Simulation summary

PET-OMATPES (a learned potential that was trained on r2SCAN), at its own relaxed structure and not DFT's run on CsCl-type ScIr finished: energy of formation = -1.15 eV/atom; vs experiment: formation enthalpy -180 kJ/mol (give or take 0.031, by direct synthesis calorimetry)